Simulation summary

[DFT (LDA)] CSi3 (R3m), (11-20) surface, 4.9 Å film: work function = 5.23 eV
[DFT (LDA)] MnP-type PdSi(010) surface (Pnma), 5.2 Å slab: work function = 4.74 eV
[DFT-PBEsol] Ni₂MgSn(110) surface (Fm3̄m), 8.6 Å slab: work function = 4.15 eV
[r2SCAN+rVV10] In₃GaN₃As(112̄0) surface (P3m1), 8.9 Å slab (remark: doubtful): work function = 4.35 eV
[r2SCAN+rVV10] CdI2-type FeI₂, 2D form, 2 monolayers (remark: not the ground state): work function = 5.01 eV
[PBE+D2] YTe (P63/mmc), (11-20) surface, 10.6 Å film: work function = 3.06 eV
[DFT (LDA)] C (Fmmm), sheet, 4 layers: work function = 4.59 eV [measured: C (bilayer graphene on H-terminated SiC, P63/mmc): work function = 4.92 eV (few layers, 2 layers, frequency-modulated Kelvin probe force microscopy)]
[PBE+D3(BJ)] InBP2 (P3m1), (11-20) surface, 5.5 Å film: work function = 4.94 eV
[DFT-HSE06] Nb₂W₂MoS₁₀, 2D form (remark: doubtful): work function = 6.00 eV
[DFT (LDA)] BiSb₃Se₆, substitutional cadmium impurity at the antimony site (site 1 of 3) in a sheet, site fraction 1/6 (remark: doubtful): work function = 5.87 eV
[DFT-PBEsol] AuInO₂(101̄0) surface (R3̄m), 4.8 Å slab: work function = 5.56 eV
[DFT-PBEsol] delafossite PtCoO₂(112̄0) surface, 8.4 Å slab: work function = 4.74 eV
[PBE+D3(BJ)] In₂Te₅(100) surface (I4/m), 4.0 Å slab: work function = 5.28 eV
[DFT-PBEsol] Mo₂Co₂NiSi₄(112̄0) surface (P3m1), 3.7 Å slab: work function = 4.62 eV
[RPBE+D3] Na₃N(112̄0) surface (P6/mmm), 6.6 Å slab (remark: doubtful): work function = 2.78 eV
[DFT-r2SCAN] AgAl (R-3m), (10-11) surface, 7.7 Å film: work function = 4.08 eV
[DFT (LDA)] Ag₃Pt(111) surface (Pm3̄m), 4.6 Å slab: work function = 5.32 eV
[DFT-r2SCAN] TaWSe₄, 2D form: work function = 5.45 eV
[DFT-PBE] bcc Fe(001) surface (Im3̄m), 10.1 Å slab: work function = 3.93 eV [measured: work function = 4.68 eV (bcc, single crystal, (001) face)]
[DFT-PBE] CrNbS2Se2 (P2/m), sheet, 2 layers: work function = 5.39 eV
[rev-vdW-DF2] Ti2RuCu (P4/mmm), (110) surface, 6.5 Å film: work function = 4.51 eV
[DFT-PBEsol] hcp Al (P63/mmc), (11-20) surface, 10.0 Å film: work function = 4.11 eV [measured: Al (Fm-3m): work function = 4.25 eV (clean surface in vacuum)]
[DFT-r2SCAN] Ag, (0001)-cut slab, thickness of about 10 Å, with substitution of the outermost Ag by In (remark: doubtful): work function = 3.85 eV
[optB86b-vdW] Zr6CN5 (C2/m), (100) surface, 14.7 Å film: work function = 2.98 eV
[DFT-PBEsol] NbNi2Al (Fm-3m), (110) surface, 8.4 Å film: work function = 4.36 eV
[PBE+D3(BJ)] Hf₂Te₃S₃ (Pm), 2D form, 3 monolayers: work function = 4.78 eV
[DFT-PBEsol] HfNbSe₄ (P2/m), 2D form, 2 monolayers: work function = 5.09 eV
[DFT-PBEsol] Fe₆Co₅Ni(010) surface (Cmmm), 5.9 Å slab: work function = 4.98 eV
[DFT-PBEsol] TiTaC, (112̄0)-cut slab, thickness of about 9 Å, with substitution of the outermost Ta by Nb: work function = 3.34 eV
[optB88-vdW] PdAuSn8 (C222), (010) surface, 11.5 Å film: work function = 4.24 eV
[DFT-PBEsol] Pd2GaSb (Pmn21), (100) surface, 3.7 Å film: work function = 4.51 eV
[DFT-PBEsol] SrZn₂Si₂(010) surface (Imm2), 8.9 Å slab: work function = 3.26 eV